First-principles data

trigonal FeRuSrO$_6$ in P$\bar{3}$1c ((0001) plane strained biaxially by -4.5%, remaining dimensions unchanged) was studied in DFT-PBEsol (remark: doubtful: two programs disagree under PBEsol), where its largest single-site spin moment (m$_{max}$) equals 1.677 μ_B and its E$_{strain}$ equals 59.54 meV per atom.

monoclinic Co$_4$Fe$_4$SiGe$_3$ in Cc was studied in HSE12s, where its largest single-site spin moment (m$_{max}$) equals 3.301 μ_B.

trigonal MnCa$_2$I$_6$ in P$\bar{3}$1m was studied in DFT-HSE06, where its largest single-site spin moment (m$_{max}$) equals 4.644 μ_B.

Within DFT-PBEsol, monoclinic chromium vanadate in C2/m (keeping the NiVO$_4$ lattice) is found to have a largest single-site spin moment (m$_{max}$) of 2.104 μ_B. When unstrained CrVO4 (Cmcm) is measured, the ordered moment is 2.1 μB (powder, for Cr, 4.2 K, low-resolution neutron diffraction).

triclinic C$_6$H$_6$Cl$_6$FeO$_9$Ru$_2$ in P$\bar{1}$ (under 0.5 GPa) was studied in r2SCAN+rVV10, where its largest single-site spin moment (m$_{max}$) equals 3.498 μ_B.

rhombohedral manganese carbodiimide in R$\bar{3}$m was studied in MN15-L, where its largest single-site spin moment (m$_{max}$) equals 4.570 μ_B.

tetragonal Ga$_2$Cu$_2$Dy in I4/mmm was studied in PBEsol+SOC, where its largest single-site spin moment (m$_{max}$) equals 4.568 μ_B and its maximum magnitude of the site-projected orbital moment equals 3.257 μ_B.

tetragonal UPO in P4/nmm was studied in PBEsol+U, where its largest single-site spin moment (m$_{max}$) equals 2.177 μ_B.

triclinic WZn$_2$MnO$_6$ in P1 (parallel magnetic moments) was studied in DFT-HSE06, where its largest single-site spin moment (m$_{max}$) equals 4.510 μ_B.

Within DFT-r2SCAN, tetragonal iron antimonate in I4$_1$md (under biaxial strain of -1.2% in the (001) plane) (remark: doubtful: the result may have an error that comes from the set-up or the analysis) is found to have a largest single-site spin moment (m$_{max}$) of 3.993 μ_B.

Within TPSS, Fe2P2O7 in C2/m (+0.5% uniaxial strain along [010]) is found to have a largest single-site spin moment (m$_{max}$) of 3.626 μ_B.

rhombohedral VMnSc$_2$O$_6$ in R3 was studied in DFT-HSE06, where its largest single-site spin moment (m$_{max}$) equals 4.338 μ_B.

Within rVV10, triclinic Ta$_2$NiCl$_{12}$ in P$\bar{1}$ (-1.2% uniaxial strain parallel to [100]) is found to have a largest single-site spin moment (m$_{max}$) of 1.471 μ_B, an E$_{strain}$ of 0.431 meV per atom and an applied uniaxial stress (σ > 0 for tension) of -0.497 GPa.

CaMn2O5 in Pmmn (+3% uniaxial strain along [001]) was studied in MS2, where its largest single-site spin moment (m$_{max}$) equals 2.516 μ_B.

Within LDA+U, tetragonal CrNa$_3$O$_4$ in I$\bar{4}$2m is found to have a largest single-site spin moment (m$_{max}$) of 1.027 μ_B.

Within HSE03, orthorhombic Co$_2$SrO$_3$ in Cmmm (remark: doubtful) is found to have a largest single-site spin moment (m$_{max}$) of 1.711 μ_B.

orthorhombic FePdOTe in Pmmn (90° spiral spin structure) was studied in DFT-HSE06, where its largest single-site spin moment (m$_{max}$) equals 3.721 μ_B.

Within HISS, monoclinic molybdenum tetrabromide in C2/m (+0.8% uniaxial strain parallel to [001]) is found to have a largest single-site spin moment (m$_{max}$) of 0.941 μ_B.

tetragonal MnIr in P4/mmm (+1.2% [110]/[001] shear strain) was studied in DFT-HSE06 (remark: doubtful: the result may have an error that comes from the set-up or the analysis), where its largest single-site spin moment (m$_{max}$) equals 4.214 μ_B.

Within optB86b-vdW+U, rhombohedral Mn$_3$Na$_2$Cl$_8$ in R$\bar{3}$m (parallel magnetic moments) is found to have a largest single-site spin moment (m$_{max}$) of 4.608 μ_B.

MnO in Cm was studied in BLYP, where its largest single-site spin moment (m$_{max}$) equals 4.152 μ_B. In the lab, MnO (Fm-3m) shows an ordered moment of 4.79 μB (for Mn).

rhombohedral W$_2$ZnNd$_2$Pb$_2$O$_{12}$ in R$\bar{3}$ was studied in LDA+U+SOC, where its largest single-site spin moment (m$_{max}$) equals 2.778 μ_B and its maximum magnitude of the site-projected orbital moment equals 4.317 μ_B.

VS3 in P-1 was studied in r2SCAN+rVV10, where its largest single-site spin moment (m$_{max}$) equals 1.121 μ_B.

Within DFT (LDA), monoclinic MnBaSb$_2$O$_8$ in C2/m (parallel magnetic moments) is found to have a largest single-site spin moment (m$_{max}$) of 2.566 μ_B.

Within rMS-RPBEl, rhombohedral Mn$_2$Ag$_2$NiO$_6$ in R3 is found to have a largest single-site spin moment (m$_{max}$) of 2.772 μ_B.

trigonal manganese thiogallate in P$\bar{3}$m1 was studied in HISS (remark: not the ground state), where its largest single-site spin moment (m$_{max}$) equals 4.572 μ_B.

monoclinic FeOI in P2/c was studied in rVV10, where its largest single-site spin moment (m$_{max}$) equals 3.426 μ_B.

rhombohedral RhKF$_6$ in R$\bar{3}$ ((10$\bar{1}$0) plane strained biaxially by +2%, remaining dimensions unchanged) was studied in DFT-r2SCAN, where its largest single-site spin moment (m$_{max}$) equals 1.263 μ_B, its E$_{strain}$ equals -0.027 meV per atom and its average of the two in-plane principal stresses (tension taken as positive) equals 0.861 GPa.

orthorhombic NiLa$_2$S$_4$ in Fmmm was studied in MN15-L, where its largest single-site spin moment (m$_{max}$) equals 1.129 μ_B.

Within DFT-HSE06, rhombohedral GaNi$_2$BiO$_6$ in R3 is found to have a largest single-site spin moment (m$_{max}$) of 1.703 μ_B.

Within DFT-r2SCAN, tetragonal CrK$_3$O$_8$ in I$\bar{4}$2m is found to have a largest single-site spin moment (m$_{max}$) of 1.309 μ_B.

Within rVV10, UNCl in P4/nmm is found to have a largest single-site spin moment (m$_{max}$) of 1.614 μ_B.